DFT results

Si3GeO8 (C2) was studied in r²SCAN, where its bulk modulus K equals 16 GPa.

Within HSEsol, Tl7Sn3 (C2/m, No. 12) is found to have a volume of 27.9 Å³/atom.

Bi4O7 (P-1, No. 2) (-2% (001) biaxial strain) was studied in HSE12+SOC, where its calculated band gap equals 2.45 eV. In experiments on unstrained Bi4O7 (P-1), the band gap is 1.89 eV (optical gap quoted from earlier work).

Within DFT-LDA, α-Sn (Fd-3m, No. 227) (-1% (110) biaxial strain) is found to have a N(E) within ~0.2 eV of EF of 0.052 states/eV per atom, a strain energy Es of 1.771 meV per atom and a mean in-plane stress σ∥ (positive = tensile) of -0.866 GPa.